Simulation summary

formula	symmetry	case	functional	calculated direct gap E_g,dir [eV]	experimental value
cubic perovskite CsMgCl₃	-	-	HSE06 hybrid DFT	5.729	CsMgCl3 (P63/mmc): band gap 8.5 eV
beta-TaNO	P21/c	+2% biaxial strain in the (001) plane	DFT (PBEsol)	2.023	unstrained TaNO (P21/c): smallest direct gap 2.67 eV (powder, optical)